- NiCuO₂ (C2/c): r²SCAN calculated minimum direct energy gap 0.86 eV
- AlLiB₁₄ (Imma): r²SCAN magnetic moment per atom 0.00 μB/atom
- Bi₂InNa (P4/mmm): r²SCAN formation enthalpy -0.16 eV atom⁻¹
- FeCuS₂ (P4̄2m): r²SCAN maximum local magnetic moment 3.34 Bohr magnetons, μ_0M_s 0.00 T, energetic preference for ferromagnetism over the lowest-lying alternative ordering -437.7 meV per magnetic atom [measured: FeCuS2 (chalcopyrite, tetragonal, I-42d): ordered moment = 3.57 μB (for Fe, 4.2 K, powder neutron diffraction)]
- HfOS (R3̄m): HSE06 calculated minimum direct energy gap 3.79 eV
- Lu₂SbS₃I₃ (P2₁/m): r²SCAN+D4 formation enthalpy -1.43 eV atom⁻¹
- Pb₂S₇O₁₀ (C2): PBE formation enthalpy -1.04 eV atom⁻¹
- monoclinic WFeSr₂O₆: PBEsol+DMFT at 600 K relative spectral weight of the magnetic ions at the poorer edge of that gap 6 %
- Pt₂MgCa (Fm3̄m): r²SCAN magnetic moment per atom 0.00 μB/atom
- MnCuKS₂ (P4₂/mmc): a test of r²SCAN's magnetic order (no splitting calculated) HSE06-calculated average altermagnetic (AM) splitting of opposite-spin bands 0.000 eV
- Au₂HgS₂ (C2/m): r²SCAN+rVV10 magnetic moment per atom 0.00 μB/atom
- defect chalcopyrite Al₂CdTe₄: PBE magnetic moment per atom 0.00 μB/atom